Computed values

1. TlHfS<sub>2</sub>F(010) surface (#11), 7.3-Å-thick slab: HSE12 computed E<sub>g</sub> (direct) 3.674 eV
2. Ni<sub>5</sub>In intermetallic (#65), (100) slab, 3.6-Å-thick slab: AM05 (remark: doubtful: it includes the strain energy of another functional's geometry) surface formation energy 2.21 J/m²
3. iron iridium oxide FeIrO<sub>4</sub> (#109), neutral point defect V<sub>O</sub> (next to 1 Fe and 2 Ir), 24-atom supercell: DFT-PBEsol average displacement of first-nearest-neighbor atoms away from the defect site -0.104 angstrom, displacement d<sub>max</sub> of the most displaced host atom 0.218 angstrom
4. Co3Pt4Ni (I4/mmm): DFT-PBEsol density of states within about 0.2 eV of the Fermi energy 1.131 states/eV per atom, near-E<sub>F</sub> spin polarization -57.53 %, G<sub>VRH</sub> 121.0 GPa, isotropic Young's modulus in the Voigt–Reuss–Hill (VRH) scheme 312.9 GPa, elastic stiffness constant C<sub>11</sub> 372.3 GPa, elastic stiffness constant C<sub>12</sub> 207.3 GPa
5. Ti<sub>6</sub>PtAu intermetallic (#200), point defect Pd<sub>Au</sub>, 1 out of 4: DFT-HSE06 (remark: doubtful: it includes the strain energy of another functional's geometry) substitution energy E<sub>sub</sub> -0.06 eV
6. TaPd intermetallic (#129), point defect Pb<sub>Ta</sub>, 1 out of 16: DFT-r2SCAN substitution energy E<sub>sub</sub> 1.21 eV
7. magnesium gold bismuth telluride MgAuBiTe<sub>3</sub> (#11): optB86b-vdW density of states within about 0.4 eV of the Fermi energy 0.235 states/eV per atom
8. Zn<sub>2</sub>SnSiP<sub>4</sub> (#82), point defect Ge<sub>Si</sub>, 1 out of 5: DFT-HSE06 computed maximum gap around the Fermi energy 1.959 eV, computed E<sub>LUMO</sub> − E<sub>HOMO</sub> 1.959 eV
9. cobalt palladium phosphide CoPdP (#129), point defect Rh<sub>Co</sub>, 1 out of 8: MACE-MPA-0 (machine-learned potential) substitution energy E<sub>sub</sub> 0.13 eV
10. HoTl<sub>3</sub> intermetallic (#221): PET-OMat-S (machine-learned potential) cell volume per atom 27.0 Å^3/atom [expt.: volume 25.40 Å³/atom (diffraction)]
11. In3AlP2As2 (C2), neutral In interstitial, 32-atom cell, from the pure elements: DFT-r2SCAN (remark: doubtful) energy of formation 3.97 eV
12. CaC2N2S2 (C2/c), Y substituting for Ca, 12.5% Y: DD-PBE0 computed maximum gap around the Fermi energy 3.826 eV, computed E<sub>LUMO</sub> − E<sub>HOMO</sub> 1.466 eV, net spin magnetic moment per cell 1 Bohr magnetons, largest local magnetic moment (spin contribution) 0.197 Bohr magnetons